monoclinic NbO2 in C2/m, under biaxial strain of +2.25% in the (001) plane, other dimensions fixed
functional: WC
calculated bandgap energy: 0.00 eV
experimental value: unstrained NbO2 (I41/a): band gap 0.88 eV

orthorhombic CuS3Ta in Pnma, (001) in-plane biaxial strain of +1.5%
functional: r2SCAN meta-GGA
calculated bandgap energy: 0.70 eV
experimental value: unstrained CuS3Ta (Pnma): band gap 1.24 eV (photoluminescence)

Bi4Se3 in R-3m
functional: r²SCAN+rVV10
remark: doubtful: so small a gap may close between the k-points
calculated bandgap energy: 0.09 eV

orthorhombic AlIn3Sb4 in Pmm2
functional: r2SCAN meta-GGA
calculated bandgap energy: 0.24 eV